{"compound": "V-Cr-Mo compound V6Cr3Mo", "space_group": "Amm2, #38", "method": "DFT-r2SCAN", "mean distance from Mo to its 8 nearest neighbours [Å]": 2.560}
{"compound": "Au-Pd compound Au3Pd", "space_group": "P6_3/mmc, #194", "method": "DFT-HSE06", "formation energy [eV per atom]": -0.10, "lab value": "Au3Pd (alloy, Fm-3m): formation enthalpy -32 kJ/mol (298 K, direct reaction calorimetry)"}
{"compound": "V2Mn3Al", "space_group": "P4/mmm", "method": "DFT-PBEsol", "volume [Å³ per atom]": 11.7}
{"compound": "NaSrZnBi", "space_group": "F-43m", "system": "on the lattice of NaSrHgBi", "method": "HSEsol", "calculated smallest direct gap [eV]": 0.396}
{"compound": "InGa2AsSb2", "space_group": "P3m1, #156", "system": "-2.4% equibiaxial strain in (0001)", "method": "DFT-HSE06", "calculated band gap [eV]": 0.00}
{"compound": "AlNiP (aluminum nickel phosphide)", "space_group": "P-6m2, #187", "system": "using the MgNiP cell parameters", "method": "DFT-PBEsol", "remark": "without LO-TO splitting", "highest zone-center phonon frequency [cm⁻¹]": 396}
{"compound": "Nb-Mo-Rh compound NbMo2Rh", "space_group": "Ama2, #40", "method": "DFT-PBEsol", "lowest optical phonon at the zone centre (negative if imaginary) [cm⁻¹]": 46.57}
{"compound": "Li2SrS2 (lithium strontium sulfide)", "space_group": "P-3m1, #164", "method": "DFT-PBEsol", "bulk modulus [GPa]": 47}
{"compound": "ordered Mg0.2Hg0.8Te", "space_group": "I-4m2, #119", "method": "DFT-PBEsol", "remark": "doubtful", "mean lattice thermal conductivity at 300 K [W/(m K)]": 1.126, "lattice thermal conductivity across the c axis at 300 K [W/(m K)]": 1.258, "mean lattice thermal conductivity at 300 K with a single isotope of each element [W/(m K)]": 1.130}
{"compound": "Pb2Fe2OS2F2", "space_group": "I4/mmm, #139", "system": "biaxially strained by -3% in the (001) plane, cell otherwise fixed", "method": "r2SCAN+rVV10", "net magnetic moment [μB per atom]": 0.89}
{"compound": "Mg-Cd-Zn-Sn compound Mg3Cd3Zn4Sn2", "space_group": "I4/mmm, #139", "method": "BEEF-vdW", "density of states within about 0.4 eV of the Fermi level [states/eV per atom]": 0.370}
{"compound": "AlZn3", "space_group": "Pm-3m", "system": "on the lattice of AlPd3", "method": "DFT-HSE06", "calculated band gap [eV]": 0.00}
{"compound": "Zn2Hg4Se3S3", "space_group": "P1, #1", "method": "PET-OMAD-S (machine-learned potential)", "remark": "without LO-TO splitting", "highest zone-center phonon frequency [cm⁻¹]": 305}
{"compound": "MgGeN2", "space_group": "I-42d, #122", "system": "-3.6% equibiaxial strain in (110)", "method": "DFT-PBEsol", "energy relative to the unstrained cell [meV/atom]": 26.19, "mean in-plane stress, positive in tension [GPa]": -9.647}
{"compound": "InCuSn", "space_group": "F-43m", "method": "HSEsol", "elastic constant C44 [GPa]": 25.74, "Poisson's ratio (Hill average)": 0.334, "longitudinal speed of sound in a polycrystal [km/s]": 3.728, "transverse speed of sound in a polycrystal [km/s]": 1.864, "elastic Debye temperature [K]": 225.8}
{"compound": "half-Heusler NaMgP", "space_group": "F-43m, #216", "method": "AM05", "calculated smallest direct gap [eV]": 1.519}
{"compound": "PdIrGe (palladium iridium germanide)", "space_group": "P6_3mc, #186", "method": "DFT-PBEsol", "resistivity at 300 K [μΩ cm]": 10.1}
{"compound": "In3B3AlAs7", "space_group": "R3m, #160", "method": "DFT-r2SCAN", "volume [Å³ per atom]": 21.1}
{"compound": "Ni3In", "space_group": "P63/mmc", "system": "+4.5% biaxial strain in the (11-20) plane", "method": "N12", "density of states within about 0.2 eV of the Fermi level [states/eV per atom]": 1.345, "spin polarisation near the Fermi level [%]": -17.40, "largest spin moment on one atom [μB]": 0.093}
{"compound": "Ba-Pt-Zn-In compound BaPtZnIn", "space_group": "R3m, #160", "system": "+1.5% uniaxial strain parallel to [0001]", "method": "DFT-r2SCAN", "lattice constant a [Å]": 4.494, "lattice constant c [Å]": 18.46, "density [g/cm³]": 7.910, "mean distance to the nearest neighbour [Å]": 2.885, "shortest distance from Pt to its first shell of neighbours [Å]": 2.595, "longest distance from Pt to its first shell of neighbours [Å]": 2.825}
{"compound": "Mn-Nb compound Mn2Nb5", "space_group": "R-3m, #166", "method": "DFT-r2SCAN", "remark": "without LO-TO splitting", "highest zone-center phonon frequency [cm⁻¹]": 265}
{"compound": "Ni-Pd-Zn compound Ni2PdZn3", "space_group": "P4/mmm, #123", "method": "DFT-HSE06", "formation energy [eV per atom]": -0.39}
{"compound": "MgCdO2", "space_group": "I-42d", "method": "MGGAC", "calculated band gap [eV]": 1.88}
{"compound": "LaNb2Ru3", "space_group": "P4/mmm", "system": "+2.4% biaxial strain in the (100) plane, other dimensions held", "method": "DFT-r2SCAN", "mean distance to the nearest neighbour [Å]": 2.757, "shortest distance from Ru to its first shell of neighbours [Å]": 2.637, "longest distance from Ru to its first shell of neighbours [Å]": 3.244}